When Ba4B11O20F (Cmc21) is measured, the volume is 12.04 Å³/atom (296 K, diffraction). Within r2SCANh, Ba4B11O20F [Cmc2_1, no. 36] is found to have a volume of 12 Å³ per atom.

Within HSEsol, beryllium telluride [F-43m, no. 216] is found to have a volume of 22 Å³ per atom.

Experiment gives Nd2Te3 (Pnma) a volume of 31.72 Å³/atom (153 K, diffraction). neodymium sesquitelluride [Pnma, no. 62] was studied in DFT-LDA, where its volume equals 30 Å³ per atom.

Measurements on Zn2SiO4 (R-3) find a volume of 12.42 Å³/atom (diffraction). Within PET-OMat (a learned potential that was trained on PBE), at its own relaxed structure and not DFT's, zinc silicate-I is found to have a volume of 13 Å³ per atom.

When Cs2Ag2TiS4 (P42/mcm) is measured, the volume is 27.35 Å³/atom (153 K, diffraction). Cs2Ag2TiS4 [P42/mcm] was studied in vdW-DF2, where its volume equals 31 Å³ per atom.

Experimentally, P4S3 (Pnma) has a volume of 24.29 Å³/atom (diffraction). Within DFT-LDA, α-P4S3 [Pnma] is found to have a volume of 22 Å³ per atom.

Experimentally, Rb2Cu2TiS4 (P42/mcm) has a volume of 22.95 Å³/atom (153 K, diffraction). Rb2Cu2TiS4 [P4_2/mcm, no. 132] was studied in GGA-PBE, where its volume equals 24 Å³ per atom.

As measured, Tm (P63/mmc) has a volume of 30.10 Å³/atom (diffraction). Within DFT-LDA, hcp Tm [P63/mmc] is found to have a volume of 27 Å³ per atom.

Experimentally, ErFeO3 (Pnma) has a volume of 11.15 Å³/atom (diffraction). Within DFT-LDA, perovskite erbium orthoferrite is found to have a volume of 10 Å³ per atom.

In the lab, Al (Fm-3m) shows a volume of 16.41 Å³/atom (diffraction). aluminum [Fm-3m, no. 225] was studied in rev-vdW-DF2, where its volume equals 16 Å³ per atom.

tetragonal barium acetylide was studied in LAK, where its volume equals 24 Å³ per atom.

Experiment gives CdS (F-43m) a volume of 24.81 Å³/atom (diffraction). zinc-blende cadmium(II) sulfide [F-43m, no. 216] was studied in r²SCAN, where its volume equals 25 Å³ per atom.

Experimentally, BaSnS2 (P21/c) has a volume of 28.57 Å³/atom (diffraction). BaSnS2 [P2_1/c, no. 14] was studied in optB88-vdW, where its volume equals 29 Å³ per atom.

L21 Ni2MnGa was studied in vdW-DF3-opt2, where its volume equals 12 Å³ per atom.

Measurements on SnTe (Fm-3m) find a volume of 31.45 Å³/atom (diffraction). Within B3LYP, rock-salt SnTe [Fm-3m] is found to have a volume of 35 Å³ per atom.

Within HSEsol, Heusler Mn2VAl [Fm-3m] is found to have a volume of 15 Å³ per atom.

In the lab, BaZn2As2 (Pnma) shows a volume of 23.19 Å³/atom (diffraction). α-BaZn2As2 [Pnma] was studied in SCAN, where its volume equals 23 Å³ per atom.

Experimentally, CdSO4 (Pmn21) has a volume of 12.12 Å³/atom (diffraction). Within rVV10, α-cadmium(II) sulfate is found to have a volume of 13 Å³ per atom.

Experimentally, TiSe2 (P-3m1) has a volume of 21.60 Å³/atom (diffraction). 1T-titanium diselenide was studied in r2SCAN+rVV10, where its volume equals 22 Å³ per atom.

type-II clathrate Na3Si17 was studied in RPBE, where its volume equals 21 Å³ per atom.

Within vdW-DF2, C15 GdAl2 is found to have a volume of 21 Å³ per atom.

Experiment gives CeIn3 (Pm-3m) a volume of 25.80 Å³/atom (diffraction). CeIn3 [Pm-3m, no. 221] was studied in PET-OMATPES (a learned potential that was trained on r2SCAN), at its own relaxed structure and not DFT's, where its volume equals 26 Å³ per atom.

When Mg7Si4O14(OH)2 (Pmma) is measured, the volume is 9.28 Å³/atom (diffraction). Mg7Si4O14(OH)2 [C2] was studied in B3LYP, where its volume equals 9 Å³ per atom.

When LiCrGe2O6 (P21/c) is measured, the volume is 10.79 Å³/atom (295 K, diffraction). LiCrGe2O6 pyroxene was studied in revPBE+D3, where its volume equals 11 Å³ per atom.

In the lab, Tl2Cu2SnS4 (Ibam) shows a volume of 22.58 Å³/atom (175 K, diffraction). Tl2Cu2SnS4 [Ibam, no. 72] was studied in PBE0, where its volume equals 23 Å³ per atom.

Experiment gives LaB4 (P4/mbm) a volume of 11.21 Å³/atom (diffraction). LaB4 [P4/mbm] was studied in GGA-PBEsol, where its volume equals 11 Å³ per atom.

When SbO2 (Pna21) is measured, the volume is 12.83 Å³/atom (diffraction). SbO2 [Pna21] was studied in GGA-PBE, where its volume equals 14 Å³ per atom.

In the lab, TaPt3 (P21/m) shows a volume of 15.35 Å³/atom (diffraction). Within vdW-DF3-opt2, TaPt3 [P21/m] is found to have a volume of 16 Å³ per atom.

As measured, Cu3PS4 (Pmn21) has a volume of 17.52 Å³/atom (diffraction). enargite-type copper thiophosphate was studied in B3LYP, where its volume equals 19 Å³ per atom.

In the lab, Zn2In2S5 (R3m) shows a volume of 22.00 Å³/atom (diffraction). Within AM05, Zn2In2S5 [R3m, no. 160] is found to have a volume of 22 Å³ per atom.

Within r2SCAN0, Ti2InC [P6_3/mmc, no. 194] is found to have a volume of 15 Å³ per atom.

When Fe2CoGa (Fm-3m) is measured, the volume is 11.99 Å³/atom (diffraction). Fe2CoGa [F-43m, no. 216] was studied in r2SCAN+rVV10, where its volume equals 12 Å³ per atom.